CoNi3O4 (Cmmm), +3% uniaxial strain along [001]
functional: PBE
longest distance from Co to its first shell of neighbours: 2.171 Å
mean transverse strain: -1.094 %

trigonal K2TeO3 (P-3), biaxial ε_∥ = -3%, (0001) plane
functional: PBEsol
energy relative to the unstrained cell: 9.149 meV/atom
mean in-plane stress, positive in tension: -2.369 GPa

orthorhombic W3MoSe8 (Imm2), -1.5% [001] uniaxial strain
functional: rVV10
longest distance from W to its first shell of neighbours: 2.574 Å
mean transverse strain: 0.311 %

rhombohedral ZrSiC2 (R3m)
functional: PET-MAD-S 1.6 (machine-learned potential)
volume: 13 Å³/atom

tetragonal Lu6ZnSnC2 (P4/mmm)
functional: revPBE
remark: doubtful: it includes the strain energy of another functional's geometry
energy of formation: -0.5 eV/atom

rhombohedral Zn7S4Se3 (R3m), biaxial ε_∥ = -0.8%, (0001) plane
functional: PBEsol
volume: 20 Å³/atom

orthorhombic CaMgCrO4 (Fmm2)
functional: SevenNet-0 (machine-learned potential)
remark: not the ground state
volume: 12 Å³/atom

hexagonal diamond Sn
functional: GFN1-xTB (tight binding)
volume: 35 Å³/atom
experiment: Sn (I41/amd): volume = 27.06 Å³/atom (298 K, diffraction)

rock-salt InN
functional: LDA
volume: 12 Å³/atom
experiment: InN (P63mc): volume = 15.39 Å³/atom (diffraction)

FeCoGa2 (P4/mmm)
functional: PBE
density of states within about 0.2 eV of the Fermi level: 0.726 states/eV per atom
mean Fermi velocity: 2.710 10⁵ m/s
spin polarisation near the Fermi level: -56.45 %
largest spin moment on one atom: 0.583 μB

CrTe2, sheet, +4% uniaxial strain in its plane, at right angles to a shortest lattice vector, other dimensions held
functional: PBE
net moment: 0.8 μB/atom

tetragonal MnCuAg2 (P4/mmm)
functional: PBE
remark: not the ground state
density: 8.800 g/cm³
mean distance to the nearest neighbour: 2.737 Å
lattice constant a: 2.954 Å
lattice constant c: 7.230 Å
mean distance from the Ag site to its 12 nearest neighbours: 2.826 Å

tetragonal NaNbO3 (P4/mbm)
functional: SevenNet-0 (machine-learned potential)
energy of formation: -2.4 eV/atom
experiment: NaNbO3 (rhombic, Pbcm): formation enthalpy = -1325 kJ/mol (298 K)

stannite Cu2HgGeS4
functional: PBEsol
volume: 19 Å³/atom
experiment: volume = 19.84 Å³/atom (diffraction)

monoclinic GaAl2BP4 (Cm)
functional: PBEsol
volume: 18 Å³/atom

tetragonal CdO (P4_2/mnm)
functional: PET-MAD-S 1.6 (machine-learned potential)
shear modulus (Hill average): 11.70 GPa
Young's modulus (Hill average): 33.71 GPa
elastic constant C11: 94.76 GPa
elastic constant C12: 87.22 GPa
elastic constant C13: 105.1 GPa
elastic constant C33: 160.4 GPa

orthorhombic ScPb2NbO6 (Amm2), biaxial ε_∥ = -3%, (100) plane
functional: PBE
remark: doubtful
mean electron mass: 1.00 m_e

orthorhombic In3AlSb3As (Pmmm), +1.6% strain along the [100] axis, no transverse cell relaxation
functional: SevenNet-0 (machine-learned potential)
energy relative to the unstrained cell: 1.638 meV/atom
uniaxial stress, positive in tension: 1.211 GPa

rhombohedral Ga5AlAs3Sb3 (R3)
functional: PBE
density of states within about 0.4 eV of the Fermi level: 0.042 states/eV per atom

AuCu2Ti (F-43m)
functional: r2SCAN+rVV10
remark: doubtful: it includes the strain energy of another functional's geometry
energy of formation: -0.2 eV/atom

Ti2AlC MAX phase (P6_3/mmc), under 12 GPa pressure
functional: LDA
lowest optical phonon at the zone centre (negative if imaginary): 111.0 cm⁻¹

trigonal Nb2Mo2SSe7 (P3m1), -0.8% [1-100] uniaxial strain
functional: PBE+D3(BJ)
mean transverse strain: 0.170 %

MgCuCl4, two-dimensional crystal
functional: PBE
remark: without LO-TO splitting
top optical phonon: 320 cm-1

rhombohedral SrAl2TiO6 (R32)
functional: PBE
calculated smallest direct gap: 1.940 eV